Formula, Symmetry, System, Theory, Volume [Å³/atom], experimental value
CuGaO2, I-42d, -, r2SCAN, 12, CuGaO2 (R-3m): volume = 11.32 Å³/atom (diffraction)
PbZnS2, #31, -, PBEsol, 24, -
BaMg2AgAl, #107, -, HISS+SOC, 27, -
Ca2PtAu, #225, -, PBEsol, 21, -
BaYZn4, #71, -, PBEsol, 23, -
CuAl2Se3I, Cm, at 4 GPa, SevenNet-0 (machine-learned potential), 24, -
LuSF, P4/nmm, -, r2SCAN+SOC, 15, LuSF (R-3m): volume = 18.72 Å³/atom (diffraction)
Pb2Sn2S3Se, #166, -, LDA, 25, -
GeSi7, Amm2, -, PBEsol, 20, -
SrPb3S4, R-3m, -0.5% uniaxial strain along [1-100], PBEsol, 26, -
CoPd3, P4/mmm, +1% biaxial strain in the (001) plane, LDA, 13, -
TlGaF6, #148, -, PET-MAD-S 1.6 (machine-learned potential), 13, -
La2O3, Pbcn, -, r2SCAN, 17, La2O3 (Ia-3): volume = 18.62 Å³/atom (diffraction)
Si3C, #12, -1.5% isotropic strain within the (001) plane, PET-OMat-S (machine-learned potential), 15, -
KPdO6Br, #149, -, LDA, 14, -
Au4Sn2Se3STe2, P1, -, r2SCAN, 29, -
scheelite-type HfSiO4, I41/a, -1.2% biaxial strain in the (110) plane, MACE-MPA-0 (machine-learned potential), 10, unstrained HfSiO4 (I41/amd): volume = 10.73 Å³/atom (diffraction)
NbSnSSe3, #156, -, rVV10, 24, -
TiSiO4, #65, -, LDA, 9, -
Ti3NbNi2, #123, -, BEEF-vdW, 15, -
In2SnS, #122, +1.5% isotropic strain within the (001) plane, PET-OMat-S (machine-learned potential), 33, -
MgLi2SiSe4, #121, -, SCAN, 23, -
Co3Al2Ge2, #71, +0.5% isotropic strain within the (100) plane, HSE06, 13, -
SiGe, Amm2, -, PBEsol, 21, -